crystal, space group, case, method, remark, result, experimental value
tetragonal Fr2CsBiH2F4, "I4/mmm, No. 139", -, DFT-PBEsol, -, calculated bandgap energy 2.0 eV, -
β-Nb2N, -, -, DFT-HSE06, -, E_form -1.1 eV per atom, "formation enthalpy = -255.6 kJ/mol (298.15 K, combustion bomb calorimetry)"
VInSbF6, P3, "+2% biaxial strain in the (0001) plane, other dimensions held", SCAN+rVV10, -, calculated bandgap energy 1.3 eV, -
orthorhombic Zn3CdSe4, "Amm2, No. 38", -, DFT-HSE06, without LO-TO splitting, highest optical phonon frequency at Γ 222 cm-1, -
RhSn2, Fm-3m, -, MS2, -, density of states N(E) averaged over approximately E_F ± 0.2 eV 0.368 states/eV per atom; mean carrier speed at the Fermi energy 8.737 10⁵ m/s, -
TiFe4Au, F-43m, -, EAM (force field), -, aggregate compressional wave velocity V_P 5.495 km/s; transverse sound velocity v_t of the polycrystalline aggregate 2.832 km/s; Debye temperature Θ_D from the average sound velocity 398.9 K, -
trigonal CaSr5As4, "P-3m1, No. 164", -, DFT-PBEsol, -, hole effective mass (harmonic mean over directions) 0.257 m_0; G_VRH 16.59 GPa; modulus of elasticity (Hill average) 43.30 GPa; elastic tensor component C11 65.90 GPa; elastic tensor component C12 33.83 GPa, -
rhombohedral BaPdAgZn, "R3m, No. 160", -, HISS+SOC, -, calculated bandgap energy 0.0 eV, -
orthorhombic VRuCuAu, "Pmmm, No. 47", -, DFT-r2SCAN, doubtful, density of states N(E) averaged over approximately E_F ± 0.2 eV 0.415 states/eV per atom; mean carrier speed at the Fermi energy 3.322 10⁵ m/s; near-E_F spin polarization 73.23 %; largest on-site spin moment 1.528 μB, -
ZrScV10, C2/m, -, optB88-vdW, doubtful: it includes the strain energy of another functional's geometry, E_form 0.1 eV per atom, -
cubic Cs2LiTlCl6, "Fm-3m, No. 225", -, DFT-r2SCAN, -, lowest q = 0 optical phonon frequency ν_opt (minus sign if imaginary) 50.25 cm-1; mean high-frequency relative permittivity 3.191; zero-frequency electronic refractive index (directional average) 1.786; linear birefringence (e-ray index minus o-ray index) 0.000, -
monoclinic SrCaN4, "C2, No. 5", "ε_[010] = +1%, uniaxial", DFT-PBEsol, without LO-TO splitting, highest optical phonon frequency at Γ 1590 cm-1, -
monoclinic TiNiPt3, "Cm, No. 8", -, DFT-r2SCAN, -, ρ_calc 16.02 g cm⁻³; average nearest-neighbor distance ⟨d_NN⟩ 2.661 Å; unit-cell parameter a 8.612 Å; unit-cell edge length b 3.843 Å; lattice parameter c 6.028 Å; conventional unit cell angle β 134.0 °, -
ZrAlN2, I41/amd, -, r2SCAN+rVV10, -, density of states N(E) averaged over approximately E_F ± 0.2 eV 0.223 states/eV per atom, -
rhombohedral Cd2InSbO6, "R3, No. 146", -, DFT (LDA), -, m_e* 0.17 m_0, -
trigonal Nb2C, "P-31m, No. 162", at the lattice parameters of W2C, DFT-r2SCAN, -, "basal-plane ρ_e-ph at 300 K 30.56 micro-ohm cm; ρ_c (phonon-limited, 300 K) 22.30 micro-ohm cm; total EPC strength λ 0.298; electronic mean free path at T = 300 K 7.360 nm", "unstrained Nb2C (hcp, P63/mmc): resistivity = 65 μΩ cm (298 K)"